Simulation summary

Zn2Y (No. 227) was studied in DFT (PBEsol), where its mean atomic volume equals 18.3 A^3/atom.
Within DFT (r2SCAN), Mg2PbZn2Te5 (No. 160) is found to have a mean atomic volume of 33.8 A^3/atom.
TiCuB (P-3m1) (+1.5% biaxial strain in the (0001) plane) was studied in DFT (r2SCAN), where its mean atomic volume equals 11.8 A^3/atom.
Within hybrid DFT (HSE06), IrPtCu2Al2 (No. 42) is found to have a mean atomic volume of 14.5 A^3/atom.
Sc2Te2Se (No. 71) was studied in DFT (r2SCAN), where its mean atomic volume equals 28.2 A^3/atom.
Within SevenNet-0 (machine-learned potential), Nb3AlN2 (No. 194) is found to have a mean atomic volume of 13.3 A^3/atom.
Within DFT (PBEsol), SbAl2NAs2 (Imm2) is found to have a mean atomic volume of 20.3 A^3/atom.
Within EAM (force field), MoWPt4 (C2/m) (+1.6% biaxial strain in the (100) plane) is found to have a mean atomic volume of 16.0 A^3/atom.
Zr2Mn3In (R-3m) (at 5 GPa) was studied in optPBE-vdW, where its mean atomic volume equals 15.7 A^3/atom.
ScHfPt4Si2 (No. 38) was studied in SevenNet-0 (machine-learned potential), where its mean atomic volume equals 16.2 A^3/atom.
Y2Mn2Ga2Si (No. 12) was studied in DFT (PBEsol), where its mean atomic volume equals 17.8 A^3/atom.
Within vdW-DF3-opt2, ScZr4TiPb4 (P4/m) is found to have a mean atomic volume of 23.2 A^3/atom.
Experimentally, C6H5NO2 (P-1) at ambient pressure has a volume of 9.83 Å³/atom (293 K, diffraction). Within rVV10, C6H5NO2 (No. 2) (at 1 GPa) (remark: doubtful: two programs disagree under rVV10) is found to have a mean atomic volume of 8.8 A^3/atom.
Within DFT (r2SCAN), MgGaAlSe2TeS (No. 1) (P1 order with 100% unlike pairs) is found to have a mean atomic volume of 26.5 A^3/atom.
Within r2SCAN+D3(BJ), NbSn4S6Se4 (No. 156) is found to have a mean atomic volume of 23.5 A^3/atom.
Measurements on unstrained TaC (Fm-3m) find a volume of 11.04 Å³/atom (diffraction). Within DFT (PBEsol), tantalum(IV) carbide (No. 189) (-3% biaxial strain in the (10-10) plane) is found to have a mean atomic volume of 11.7 A^3/atom.
Within MEAM (force field), CrNi3 (No. 47) is found to have a mean atomic volume of 11.1 A^3/atom.
SiGe4C3 (No. 121) (+1.5% biaxial strain in the (100) plane) was studied in PET-MAD-S 1.6 (machine-learned potential), where its mean atomic volume equals 14.3 A^3/atom.
Within DFT (PBEsol), Pb7SnS6Se2 (No. 10) (-1.5% biaxial strain in the (100) plane) is found to have a mean atomic volume of 25.7 A^3/atom.
AsSbSeTe2 (C2) was studied in DFT (PBEsol), where its mean atomic volume equals 28.2 A^3/atom.
Within PET-OMat-S (machine-learned potential), Li2SnGeSe4 (No. 121) is found to have a mean atomic volume of 24.0 A^3/atom.
Within DFT (r2SCAN), Sc5PdGa4 (No. 123) is found to have a mean atomic volume of 18.5 A^3/atom.
Within MACE-MPA-0 (machine-learned potential), Al8PAs3Sb4 (No. 5) (+1.5% uniaxial strain along [010]) is found to have a mean atomic volume of 25.9 A^3/atom.
B4NP2As (No. 25) (at 2 GPa) was studied in r2SCAN+D3(BJ), where its mean atomic volume equals 13.9 A^3/atom.
Mg3Zn5S6Te2 (P3m1) was studied in DFT (r2SCAN), where its mean atomic volume equals 23.0 A^3/atom.
Measurements on SiO2 (C2/m) find a volume of 19.57 Å³/atom (30 K, diffraction). Within r2SCAN+rVV10, silicon(IV) oxide (No. 12) is found to have a mean atomic volume of 18.8 A^3/atom.
Within r2SCAN+D3(BJ)-ATM, Y3ScO6 (No. 146) is found to have a mean atomic volume of 13.7 A^3/atom.
ScInB2O6 (No. 148) was studied in DFT (PBEsol), where its mean atomic volume equals 10.2 A^3/atom.
Cs4RbAuO2Se (P4/mmm) was studied in AM05, where its mean atomic volume equals 35.8 A^3/atom.
Ga3Al2P4As (No. 160) (+0.5% biaxial strain in the (0001) plane) was studied in GFN1-xTB (tight binding), where its mean atomic volume equals 22.4 A^3/atom.
Within hybrid DFT (HSE06), BePb4S3Se2 (I4/mmm) is found to have a mean atomic volume of 27.3 A^3/atom.
Within r2SCAN0+SOC, CsZnP (P-6m2) (-2.4% uniaxial strain along [1-100]) is found to have a mean atomic volume of 27.8 A^3/atom.